Within rev-vdW-DF2, Bi8Te9 (R-3m, #166) is found to have an atomic volume of 36.2 Å³/atom. When Bi8Te9 (R-3m) is measured, the volume is 34.02 Å³/atom (diffraction).
AgAu5Sn2 (Pm, #6) was studied in MACE-MPA-0 (machine-learned potential) (remark: doubtful: it relaxed to a cell whose proportions differ from the given one's by over 8%), where its atomic volume equals 19.8 Å³/atom.
Within r²SCAN, ordered Hf0.5Zr0.5O2 (Pc, #7) (-1.6% equibiaxial strain in (001)) is found to have an atomic volume of 11.0 Å³/atom.
Within PBE, GaAlNP (Pmm2, #25) (-2% equibiaxial strain in (001)) is found to have an atomic volume of 15.4 Å³/atom.
Within Stillinger-Weber (force field), ordered CdS0.625Se0.375 (Pm, #6) (-0.5% [001] uniaxial strain) is found to have an atomic volume of 25.8 Å³/atom.
δ1-MoN was studied in r²SCAN, where its atomic volume equals 10.1 Å³/atom. In experiments on MoN (P63mc), the volume is 10.01 Å³/atom (diffraction).
CdI2-type IrTe2 (+3% equibiaxial strain in (0001)) was studied in PBE+D3(BJ), where its atomic volume equals 24.4 Å³/atom. Experimentally, unstrained IrTe2 (C2) has a volume of 23.77 Å³/atom (100 K, diffraction).
CoNiSi2 (Pmm2, #25) (-0.5% [001] uniaxial strain) was studied in PBEsol, where its atomic volume equals 11.1 Å³/atom.
LiCu2F5 (Cmcm) (-1.2% uniaxial strain along [001]) was studied in PBEsol, where its atomic volume equals 11.9 Å³/atom.
TiIrO4 (Cmmm, #65) was studied in PBEsol, where its atomic volume equals 10.5 Å³/atom.
CSi2O6 (C222, #21) was studied in MACE-MPA-0 (machine-learned potential), where its atomic volume equals 11.8 Å³/atom.
Within PET-OMAD-S (machine-learned potential), Ti3GeO8 (Pm, #6) is found to have an atomic volume of 16.1 Å³/atom.